Simulation summary

Crystal, Symmetry, Case, Functional, WF [eV], observed
Y3Sc3MoSb2, P-62m, (10-10) surface, DFT-r2SCAN, 3.01, -
C2 Hf4 Pb2 Zn1(0001) slab, R3m, -, DFT-r2SCAN, 4.78, -
Be1 Fe1 Ir2(311) slab, Fm-3m, -, DFT-r2SCAN, 4.50, -
Y3Ir4Pb2, I4/mmm, (001) surface, DFT-r2SCAN, 4.02, -
dimolybdenum phosphide(10-1) slab, P2_1/m, -, DFT-r2SCAN, 4.43, -
hP12-tungsten diboride(10-12) slab, P6_3/mmc, -, DFT-r2SCAN, 4.70, -
Cu1 Mn1 S2(001) slab, C2/m, -, DFT-r2SCAN, 5.69, -
CaYAl, P63/mmc, (211) surface, DFT-r2SCAN, 3.20, -
As2 Ni4 Sc1(211) slab, P4_2/mnm, ISPIN = 1, DFT-r2SCAN, 4.51, -
Co2 Ga1 Ge2(11-20) slab, P-3m1, ISPIN = 1, DFT-PBEsol, 4.82, -
Hf1 Ni3(10-10) slab, P6_3/mmc, ISPIN = 1, DFT-r2SCAN, 4.02, -
AuMoN2, P63/mmc, (10-10) surface, DFT-PBEsol, 5.15, -
As1 La1 N1 Ru2(112) slab, Cmcm, -, DFT-r2SCAN, 3.54, -
Fe3Ni5Si, P4/mmm, (113) surface, DFT-r2SCAN, 4.79, -
Al2 Fe3 Si4(112) slab, Cmcm, ISPIN = 1, DFT-r2SCAN, 4.53, -
L12 Cu3Al, Pm-3m, (111) surface, DFT-r2SCAN, 4.86, -
Pd4 Pt5 Sc5 Sn4 Zn1(100) slab, Imm2, -, DFT-r2SCAN, 4.02, -
CaFe2As2, I4/mmm, (103) surface, DFT-r2SCAN, 3.99, "CaFe2As2 (122-type iron arsenide, I4/mmm): work function 2.7 eV ((001) face, photoemission spectroscopy)"
Cr2Ti2N5, C2/m, (103) surface, DFT-r2SCAN, 4.12, -
Mg3 Si2 Y4(110) slab, Amm2, -, DFT-r2SCAN, 3.50, -
antiperovskite Ni3InN(111) slab, -, ISPIN = 1, r2SCAN+rVV10, 4.94, -
NiTe, R3m, "(11-20) surface, no spin", DFT-r2SCAN, 4.72, -
Ni9RuCu2, P-3m1, (20-21) surface, DFT-r2SCAN, 4.94, -
La2 N1 S1(10-17) slab, R-3m, -, DFT-r2SCAN, 2.21, -
CsSc4N2Te3, P4/mmm, (001) surface, DFT-r2SCAN, 0.86, -
Cu3 Mg2 Si1(11-20) slab, P6_3/mmc, -, DFT-r2SCAN, 4.24, -
S1 Zr2(301) slab, Pnma, -, r2SCAN+rVV10, 3.74, -
TiAuAl2, P4/mmm, (101) surface, DFT-r2SCAN, 4.27, -
As2 Rh1 Y2(10-12) slab, P6_3/mmc, -, DFT-r2SCAN, 3.47, -
Al1 Co1 Ga1(101) slab, Pnma, ISPIN = 1, DFT-r2SCAN, 4.14, -
Cd2Pb3Bi, I41/amd, (116) surface, DFT-r2SCAN, 3.96, -
scandium monogermanide(111) slab, Cmcm, -, DFT-r2SCAN, 4.15, -